B20 AlPt(001) surface (P213, No. 198), 7.4 Å thin film; r²SCAN (remark: doubtful: it includes the strain energy of another functional's geometry); surface energy σ 1.54 J/m²
tetragonal ordered CsI0.5Br0.5 (I4/mmm, No. 139), substitutional S impurity at the Br site, -0.8% biaxial strain in the (001) plane, 1/8 doping; PBE+D3; total spin magnetic moment of the cell 1 Bohr magnetons; maximum local spin moment 0.817 Bohr magnetons
trigonal CdMg3O6Zn2 (P3m1, No. 156), neutral Mg vacancy (site 3 of 3), 36 atoms per supercell, pure elements as reference; SevenNet-0 (machine-learned potential); formation enthalpy 7.60 eV
tetragonal BiBrO4Sc2 (P4/mmm, No. 123); r²SCAN; electron effective mass m* 0.85 m_0
trigonal SSnTe (P3m1, No. 156), substitutional Bi impurity at the Te site (site 2 of 2), 1 out of 8; LDA; substitution energy 0.09 eV
hexagonal B2Ru3Y (P6/mmm, No. 191), neutral Y vacancy, 36 atoms per supercell, pure elements as reference; GGA-PBEsol; formation enthalpy 4.46 eV
SnGe (P63/mmc); GGA-PBE (remark: doubtful: it includes the strain energy of another functional's geometry); ΔHf 0.29 eV/atom
Au2Bi (Fd-3m), Ge substituting for Bi, 1 in 8; r²SCAN (remark: doubtful: it includes the strain energy of another functional's geometry); substitution energy 0.84 eV
trigonal cesium hexafluorostannate (P-3m1, No. 164); HSE06@PBE; calculated Eg (direct) 8.016 eV
CuS2 (Pa-3), (001) surface, 5.7 Å film; GGA-PBE; work function φ 5.17 eV
SiH (P-3m1), sheet, 3 layers; rev-vdW-DF2; conduction band minimum below the vacuum level 3.24 eV
3R-MoSSe, ultrathin sheet, layer number N = 1; GGA-PBE; calculated energy gap 1.70 eV [experiment: MoSSe (Janus 1H monolayer, P3m1): optical gap = 1.75 eV (monolayer, 77 K, photoluminescence)]
ZnSnSb2 (P-4m2), (001) surface, 9.4 Å film; PBE+D3(BJ) (remark: doubtful); DOS within ~0.2 eV of EF 0.193 states/eV per atom
tetragonal AsB2N (P-4m2, No. 115); GFN1-xTB (tight binding); calculated widest DOS gap near the Fermi level EF 2.053 eV; calculated occupied-unoccupied gap 2.053 eV
hcp gold, substitutional Ni, 1 out of 36; GGA-PBEsol; lattice parameter a 2.851 Å; cell length c 4.871 Å; average nearest-neighbor distance at the 12-coordinate dopant site 2.844 Å; ΔV_atom/V_atom -0.992 %
Pd4S (P-421c), (001) surface, 11.1 Å film; rev-vdW-DF2; DOS within ~0.2 eV of EF 0.611 states/eV per atom
tetragonal LaSbTe (P4/nmm, No. 129), neutral Sb-on-Te antisite, 24 atoms per supercell, pure elements as reference; GGA-PBEsol; formation enthalpy 1.65 eV
germanium-III, neutral monovacancy (site 1 of 2), 24 atoms/cell; B3LYP (remark: doubtful: the step to a band edge, which was taken from another method's bands, may not hold here); calculated occupied-unoccupied gap 0.000 eV
monoclinic Ge3PbTe4 (Cm, No. 8), neutral Ge-on-Te antisite (site 3 of 3), 24 atoms per supercell, pure elements as reference; GGA-PBEsol; formation enthalpy 1.57 eV
orthorhombic NbO4Ti (Pmma, No. 51); r²SCAN; lattice parameter a 3.894 Å; cell length b 6.154 Å; cell length c 9.093 Å
tetragonal GeNiPd(001) surface (P4/nmm, No. 129), 18.9 Å thin film; WC; work function φ 4.30 eV
monoclinic ordered WS1.5Se0.5 (Cm, No. 8), ultrathin sheet, thickness of 2 layers; PBE+D3(BJ) (remark: doubtful); E_vac − E_VBM 4.76 eV
Ta3WMo2 (Amm2); PET-OMAD-S (machine-learned potential) (remark: without LO-TO splitting); highest Γ-point phonon frequency 233 1/cm
ruthenium(0001) surface, 6.4 Å thin film; WC (remark: doubtful: it includes the strain energy of another functional's geometry); surface energy σ 2.90 J/m²